DFT results

Crystal & Symmetry & Method & Bulk modulus B$_0$ [GPa] & observed \\
\hline
WRu4Ga3 & R-3m & r2SCAN & 252 & - \\
O3-LiCoO2 & - & r2SCAN+U & 164 & bulk modulus = 149 GPa \\
La2I3Cl3 & P-6 & r2SCAN & 30 & - \\
layered Li$_2$MnO$_3$ & C2/m & r2SCAN+rVV10 & 131 & - \\
bixbyite La$_2$O$_3$ & - & r2SCAN+rVV10 & 122 & La2O3 (A-type hexagonal, P-3m1): bulk modulus = 113 GPa \\
β-TeO$_3$ & - & r2SCAN+rVV10 & 119 & - \\
Cr2MoO6 & P42/mnm & r2SCAN+U & 226 & - \\
NaGe$_3$P$_3$ & Pmc2$_1$ & r2SCAN & 33 & - \\
PaVO$_5$ & Pbcm & r2SCAN & 157 & - \\
Hf8N5 & P-4m2 & r2SCAN & 213 & - \\
UCo$_2$Ga & P6$_3$/mmc & r2SCAN & 107 & - \\
TiSnO$_4$ & Cmm2 & r2SCAN+rVV10 & 200 & - \\
Sc$_6$SbSe$_5$ & C2/m & r2SCAN & 84 & - \\
filled skutterudite NaFe$_4$Sb$_{12}$ & - & r2SCAN & 71 & bulk modulus = 94 GPa (filled skutterudite, 300 K, high-pressure synchrotron powder XRD) \\
SrPd2Zn2 & I4/mmm & r2SCAN & 80 & - \\
Ta$_{13}$W$_3$ & Amm2 & r2SCAN+rVV10 & 222 & - \\